Q: What does LDA give for alpha-cristobalite SiO2 (P41212) (+1.5% biaxial strain in the (001) plane, other dimensions held)?
A: The mean electronic relative permittivity is 2.233, the long-wavelength refractive index (mean over directions) is 1.494 and the birefringence (extraordinary less ordinary index) is -0.008.
When unstrained SiO2 (P41212) is measured, the electronic permittivity is 2.2 (along c). When unstrained SiO2 (low-cristobalite, P41212) is measured, the refractive index is 1.484 (at 589 nm, 298 K, synthetic, mean index, white light, immersion). When unstrained SiO2 (β-cristobalite (low), P41212) is measured, the size of the birefringence is 0.003 (at 589 nm).

Q: What does r²SCAN give for orthorhombic PbSc₂S₄ (No. 62) (remark: doubtful: it includes the strain energy of another functional's geometry)?
A: The formation energy is -1.78 eV per atom.

Task: estimate the PET-MAD-S 1.6 (machine-learned potential) result for rhombohedral ordered Sn₀.₁₂₅Ge₀.₁₂₅Si₀.₇₅ (No. 160).
Answer: lowest optical phonon at the zone centre (negative if imaginary) 99.81 cm⁻¹

Task: estimate the r²SCAN result for orthorhombic TiHfSr₂O₆ (No. 38) (+1.5% equibiaxial strain in (001), other strain components zero).
Answer: mean distance to the nearest neighbour 2.099 Å, shortest distance from O to its first shell of neighbours 1.871 Å and longest distance from O to its first shell of neighbours 2.098 Å